Calculated properties

ordered NaTa₀.₅Nb₀.₅O₃ (space group #225) by PBE0 -> calculated smallest direct gap 3.994 eV
ordered MnSe₀.₅Te₀.₅ (space group #187), -1.2% uniaxial strain parallel to [0001] by AM05 -> net moment 0.00 μB/atom
Ni₆MnS₈ (space group #225) by DFT (r2SCAN) -> net moment 0.30 μB/atom
ilmenite-type cadmium metastannate by MS2 (remark: doubtful) -> hole mass (harmonic mean over directions) 2.572 m_e
cadmium iodide (CdI₂), two-dimensional (2D) nanosheet, under an in-plane biaxial strain of +2% by PW91 -> ionization energy 6.57 eV
RbNi₄In₆ (space group #187) by DFT (r2SCAN) -> volume 19.7 Å³/atom
Li6Fe5CoO12 (space group C2/m) by PBE+U -> lattice constant a 5.084 Å, lattice constant b 8.813 Å, lattice constant c 10.10 Å, β of the conventional cell 99.40 °
PdNiSi₂ (space group #99), under 1.5 GPa by PET-MAD-S 1.6 (machine-learned potential) (remark: without LO-TO splitting) -> top optical phonon 401 cm-1
NiFe (space group #129), ε_biax = +1% in the (110) plane by DFT (r2SCAN) -> density of states within about 0.2 eV of the Fermi level 0.844 states/eV per atom, mean Fermi velocity 3.464 10⁵ m/s, spin polarisation near the Fermi level -65.51 %, largest spin moment on one atom 2.843 μB; vs experiment: unstrained NiFe (alloy, Fm-3m): ordered moment = 2.6 μB (for Fe, neutron diffuse scattering)
stannite Cu2CdSnSe4 (space group I-42m), +0.5% biaxial strain in the (001) plane by DFT (LDA) -> volume 23.6 Å³/atom; vs experiment: unstrained Cu2CdSnSe4 (I-42m): volume = 24.26 Å³/atom (diffraction)
ordered GaAs₀.₈Sb₀.₂ (space group #8), +4.5% uniaxial strain parallel to [010] by DFT (PBEsol) -> volume 24.6 Å³/atom
In₃P₂Sb (space group #20) by vdW-DF-cx -> volume 29.0 Å³/atom
D019 Mg₃Sn by PET-OMat-S (machine-learned potential) (remark: without LO-TO splitting) -> top optical phonon 240 cm-1
Ga₂AlN₂As (space group #156) by MACE-MPA-0 (machine-learned potential) (remark: without LO-TO splitting) -> top optical phonon 595 cm-1
CdCuS₂ (space group #160) by DFT (PBE) -> lowest optical phonon at the zone centre (negative if imaginary) 48.50 cm⁻¹
Zr₂Ta₅C₇ (space group #12), +0.8% uniaxial strain parallel to [001] by DFT (PBEsol) -> volume 11.4 Å³/atom